Calculated properties

| Formula | Symmetry | experiment | Method | Result |
|---|---|---|---|---|
| BaCa2N2 | P-3m1 | - | HSE06 | computed minimum direct energy gap 2.07 eV |
| TlBa₂PaO₆ | R3̄ | - | HSE06 | computed minimum direct energy gap 4.17 eV |
| Li7N2Cl | R3m | - | r2SCANh | computed minimum direct energy gap 2.70 eV; mass density 1.65 g/cm3 |
| Cu₂MgO₃ | Pmmn | band gap 1.0 eV | r2SCAN | computed minimum direct energy gap 1.38 eV |
| KOsO₄ | I4̄ | - | r2SCAN | computed minimum direct energy gap 0.25 eV |
| SrLaNI₂ | Ima2 | - | HSE06 | computed minimum direct energy gap 3.05 eV |
| RbBiP₂S₆ | P2₁ | - | HSE06 | computed minimum direct energy gap 3.21 eV |
| Li2NiFe2O5 | C2/c | - | r2SCAN+U | computed minimum direct energy gap 2.46 eV |
| PbSn₂Br₂F₄ | C2/m | - | vdW-DF-cx | computed minimum direct energy gap 2.81 eV |
| BC4N | P3m1 | - | r2SCANh | computed minimum direct energy gap 5.64 eV; mass density 3.53 g/cm3 |
| K3MoCl5 | Cmcm | - | r2SCAN+U+rVV10 | computed minimum direct energy gap 2.00 eV |
| Na₃LiCl₄ | Pm3̄m | - | HSE06 | computed minimum direct energy gap 6.72 eV |